Calculated properties

Cu$_{3}$SbTe$_{4}$ (space group I-42m, tetragonal) | DFT (r2SCAN) | net moment: 0.00 μB per atom
CeThO$_{4}$ (cerium thorium oxide) (space group P-3m1, trigonal) | DFT (r2SCAN) | shear modulus: 72 GPa | Young's modulus: 189 GPa
Sc$_{2}$Zr$_{6}$C$_{7}$ (scandium zirconium carbide) (space group Fm-3m, cubic) | DFT (r2SCAN) | energy of formation: -0.80 eV per atom
Al$_{3}$VO$_{6}$ (aluminum vanadium oxide) (space group Pna2$_{1}$, orthorhombic) | DFT (r2SCAN) | shear modulus: 85 GPa | Young's modulus: 222 GPa
Lu$_{2}$O$_{3}$ (lutetium oxide) (space group Ia-3, cubic) | a search for hops corrected in HSE06 (with a learned potential, which alone relaxed some or all structures) (remark: here with no correction for the supercell's size) | migration barrier for O by vacancies along the easiest path, by HSE06: 1.05 eV
CaCu$_{2}$O$_{4}$ (calcium copper oxide) (space group I4$_{1}$/a, tetragonal) | hybrid DFT (HSE06) | calculated band gap: 2.31 eV
In6Sc9NaK2Se18 (space group Cmcm) | r2SCAN+rVV10 | volume: 24.9 Å³ per atom
Ag$_{3}$In$_{4}$O$_{8}$ (silver indium oxide) (space group R-3m, rhombohedral) | DFT (r2SCAN) | net moment: 0.00 μB per atom
(3 1 1) intermetallic MnRh$_{4}$Ga$_{3}$ surface (space group Fd-3m, cubic) | DFT (r2SCAN) | surface energy: 2.11 J/m²
karrooite (MgTi$_{2}$O$_{5}$) (space group Cmcm, orthorhombic) | r2SCAN+U | bulk modulus: 177 GPa [experimental value: bulk modulus = 158 GPa (karrooite (pseudobrookite type), disordered cations, K' fixed at 4, high-pressure X-ray diffraction)]
K3Ba(CN2)(OCN)3 (space group P1) | DFT (r2SCAN) | density: 2.67 g/cm³ | energy above competing phases: 72 meV/atom | cohesive energy: 5.23 eV/atom
γ-Mg$_{2}$SiO$_{4}$ | hybrid DFT (HSE06) | calculated least direct gap: 7.07 eV [experimental value: Mg2SiO4 (Pnma): optical gap = 8.4 eV (optical absorption and reflectivity)]
Ca$_{6}$MnN$_{5}$ (calcium manganese nitride) (space group P6$_{3}$/mcm, hexagonal) | hybrid DFT (HSE06) | calculated band gap: 2.36 eV
Na$_{3}$SbO$_{4}$ (space group P2/c, monoclinic) | DFT (r2SCAN) | energy of formation: -1.83 eV per atom [experimental value: Na3SbO4 (phase not stated): formation enthalpy = -352 kcal/mol (298 K)]
NaLi$_{2}$Ga$_{4}$SbTe$_{6}$ (space group P1, triclinic) | hybrid DFT (HSE06) | calculated least direct gap: 1.86 eV | calculated band gap with spin-orbit coupling: 1.57 eV
Nb$_{4}$O$_{5}$ (niobium oxide) (space group Cmmm, orthorhombic), (0 1 0) slab | DFT (r2SCAN) | work function: 3.00 eV
Ga$_{3}$Te$_{2}$S (space group C2/m, monoclinic) | hybrid DFT (HSE06) | calculated least direct gap: 1.48 eV | calculated band gap with spin-orbit coupling: 1.14 eV
Zr$_{5}$Te$_{4}$ (zirconium telluride) (space group I4/m, tetragonal), (2 1 0) slab | DFT (r2SCAN) | work function: 3.51 eV
Al$_{4}$SnO$_{8}$ (aluminum tin oxide) (space group C2/m, monoclinic) | DFT (r2SCAN) | shear modulus: 79 GPa | Young's modulus: 204 GPa
ilmenite-type ZnMnO$_{3}$ | DFT (r2SCAN) (remark: the magnetic order is undecided) | largest atomic moment: 2.52 μB | magnetisation: 0.72 T | lead of parallel spins over the best other order: 0.0 meV per magnetic atom
SrLa$_{8}$Zr$_{7}$N$_{16}$ (strontium lanthanum zirconium nitride) (space group P-1, triclinic) | DFT (r2SCAN) | net moment: 0.00 μB per atom
Ta$_{3}$Ru$_{8}$Al$_{6}$Si (tantalum ruthenium aluminum silicide) (space group Cmmm, orthorhombic) | DFT (r2SCAN) | density: 10.03 g/cm³ | energy above competing phases: 53 meV/atom | states at Fermi level: 0.43 per eV per atom
(0 0 1) ordered Zr$_{3}$Si$_{2}$Se$_{0.25}$S$_{0.75}$ surface (space group Pmm2, orthorhombic) | the study of adsorption in BEEF-vdW (on RPBE's structures) | spread of the adsorption energy of O over BEEF-vdW's ensemble: 0.32 eV
BaCa$_{2}$Te$_{3}$ (barium calcium telluride) (space group P-3m1, trigonal) | r2SCAN+rVV10 | shear modulus: 23 GPa | Young's modulus: 58 GPa